First-principles data

Task: estimate the PBE+D3 result for Ag₄In₂SbSn (space group Pmm2) (3 GPa).
Answer: electronic density of states near the Fermi level (within about 0.2 eV) 0.379 states/eV per atom

Task: estimate the GGA-PBE result for cubic zirconia (space group Fm-3m).
Answer: lattice parameter a 5.117 angstrom, D_calc 6.110 g/cm³, average nearest-neighbor distance 2.216 angstrom and minimum Zr–neighbor distance d_min 2.216 angstrom
In the lab, ZrO2 (Fm-3m) shows a = 5.07 Å (fluorite) and a density of 5.89 g/cm³ (cubic, single crystal, synthetic gem cubic zirconia).

Q: What does PET-MAD-S 1.6 (machine-learned potential) give for BaF₂I₂Sr (space group R-3m)?
A: The arithmetic mean of the Voigt and Reuss shear moduli is 5.71 GPa, the VRH-averaged elastic modulus E is 15.27 GPa, the c11 is 41.62 GPa, the c12 is 16.14 GPa, the c13 is 5.90 GPa and the c33 is 17.95 GPa.

Task: estimate the SCAN result for WMoO6 (space group P4mm) (remark: doubtful).
Answer: hole conductivity effective mass (directional harmonic mean) 1.626 m_e

Task: estimate the GGA-PBE result for L12 GaPt₃ (space group Pm-3m).
Answer: formation energy -0.44 eV per atom
In experiments on it, the formation enthalpy is -165 kJ/mol (powder, direct synthesis calorimetry at 1373 K).

Q: What does PBE+D3(BJ) give for 1T-HfSe2 (space group P-3m1) (+1.6% uniaxial strain along [11-20], other dimensions held) (remark: doubtful)?
A: The mean clamped-ion dielectric constant is 12.14.
In the lab, unstrained HfSe2 (CdI2 type, P-3m1) shows an electronic permittivity of 8.05 (in the basal plane, 298 K, infrared reflectance).

Q: What does LDA give for Mo₄SSe₃Te₄ (space group P3m1)?
A: The volume is 21.8 Å³/atom.

Q: What does rSCAN give for Al₃Sn (space group P6₃/mmc) (remark: doubtful: it includes the strain energy of another functional's geometry)?
A: The formation energy is 0.24 eV per atom.